We ran PBEsol on Mo4WZrN6 (space group P3m1, #156) (-1.2% uniaxial strain along [1-100]) and found that its cell parameter a is 2.841 Å, its unit-cell edge length c is 17.20 Å, its D_calc is 10.19 g/cm^3, its avg. NN distance rNN is 2.157 Å, its d_min(Mo–first shell) is 2.131 Å and its largest Mo–ligand distance in the first coordination shell is 2.200 Å.

When ZnHgMgTe3 (space group Imm2, #44) (-2% uniaxial strain along [010]) is calculated with PBEsol, the cell parameter a is 4.464 Å, the lattice parameter b is 4.392 Å, the unit-cell edge length c is 19.31 Å, the D_calc is 5.905 g/cm^3, the avg. NN distance rNN is 2.709 Å and the d_min(Zn–first shell) is 2.645 Å.

We ran PBEsol on Ga2In5N7 (space group R3m, #160) and found that its cell parameter a is 3.428 Å, its unit-cell edge length c is 59.11 Å, its D_calc is 6.722 g/cm^3 and its avg. NN distance rNN is 2.061 Å.

When MnZrBa2O6 (space group Fm-3m, #225) is calculated with PBE+U, the cell parameter a is 8.150 Å.

We ran rVV10 on Cu2Bi2AsNCl2 (space group R3m) (at 1.5 GPa) and found that its cell parameter a is 3.455 Å, its unit-cell edge length c is 46.83 Å, its D_calc is 7.254 g/cm^3, its avg. NN distance rNN is 2.446 Å and its mean distance between the arsenic site and the 3 closest atoms is 2.446 Å.

We ran PBE on Ga2InSc2N5 (space group R-3m, #166) and found that its cell parameter a is 3.163 Å, its unit-cell edge length c is 38.38 Å, its D_calc is 6.205 g/cm^3, its avg. NN distance rNN is 2.209 Å, its d_min(In–first shell) is 2.322 Å and its largest In–ligand distance in the first coordination shell is 2.322 Å.

Experiment gives unstrained Rb2KVF6 (Fm-3m) a = 8.855 Å. Experiment gives unstrained Rb2KVF6 (elpasolite, Fm-3m) a density of 3.59 g/cm³ (powder). When Rb2KVF6 (space group Fm-3m) (-3.6% uniaxial strain along [111]) is calculated with PBEsol, the cell parameter a is 8.827 Å, the D_calc is 3.627 g/cm^3, the avg. NN distance rNN is 2.202 Å, the d_min(Rb–first shell) is 3.003 Å, the largest Rb–ligand distance in the first coordination shell is 3.186 Å and the ⟨ε⊥⟩ is 1.459 %.

We ran LDA on TiZrSe4 (space group I-4m2, #119) (+4.5% biaxial strain in the (001) plane) and found that its cell parameter a is 5.375 Å, its unit-cell edge length c is 9.977 Å, its D_calc is 5.242 g/cm^3, its avg. NN distance rNN is 2.537 Å, its d_min(Zr–first shell) is 2.597 Å and its largest Zr–ligand distance in the first coordination shell is 2.688 Å.

We ran PBE on AlNi2Fe6Lu3 (space group P63/mmc, #194) and found that its cell parameter a is 4.981 Å and its unit-cell edge length c is 16.41 Å.

When MoWO6 (space group Pmm2, #25) is calculated with PBE, the cell parameter a is 3.791 Å, the lattice parameter b is 7.535 Å, the unit-cell edge length c is 4.040 Å, the D_calc is 5.408 g/cm^3 and the avg. NN distance rNN is 1.825 Å.

We ran PBE+D3(BJ) on ZnMgCl4 (space group P2/m, #10) and found that its cell parameter a is 5.831 Å, its lattice parameter b is 3.583 Å, its unit-cell edge length c is 6.199 Å, its D_calc is 2.968 g/cm^3, its avg. NN distance rNN is 2.479 Å and its angle between the a and c axes of the conventional cell is 90.14 degrees.

When Al4PSb3 (space group Pmm2) (+1% biaxial strain in the (001) plane) is calculated with PBEsol, the cell parameter a is 4.276 Å, the lattice parameter b is 8.576 Å, the unit-cell edge length c is 5.905 Å, the D_calc is 3.866 g/cm^3, the avg. NN distance rNN is 2.534 Å and the d_min(Sb–first shell) is 2.648 Å.

We ran PBE on SnSi5 (space group P3m1, #156) and found that its cell parameter a is 4.002 Å, its unit-cell edge length c is 9.848 Å, its D_calc is 3.151 g/cm^3, its avg. NN distance rNN is 2.401 Å, its d_min(Sn–first shell) is 2.527 Å and its largest Sn–ligand distance in the first coordination shell is 2.618 Å.

We ran PBEsol on CaBaF2I2 (space group R3m, #160) and found that its cell parameter a is 4.238 Å, its unit-cell edge length c is 33.41 Å, its D_calc is 4.497 g/cm^3 and its avg. NN distance rNN is 2.714 Å.

When Sn2Si4C3Ge3 (space group P3m1) (+1.6% uniaxial strain along [1-100]) is calculated with rev-vdW-DF2, the cell parameter a is 3.421 Å, the unit-cell edge length c is 21.15 Å, the D_calc is 4.723 g/cm^3, the avg. NN distance rNN is 2.134 Å, the d_min(Sn–first shell) is 2.104 Å and the largest Sn–ligand distance in the first coordination shell is 2.283 Å.

Measurements on Nb2Se3 (P21/m) find a = 6.503, b = 3.434, c = 9.215 Å (diffraction, on the paper's own axes). Measurements on unstrained Nb2Se3 (Mo2S3 type, P21/m) find a density of 7.012 g/cm³ (X-ray density, X-ray diffraction). When Nb2Se3 (space group P21/m) (+2.4% uniaxial strain along [100]) is calculated with PBE, the cell parameter a is 6.801 Å, the lattice parameter b is 3.432 Å, the unit-cell edge length c is 9.257 Å, the D_calc is 6.718 g/cm^3, the avg. NN distance rNN is 2.590 Å and the d_min(Se–first shell) is 2.533 Å.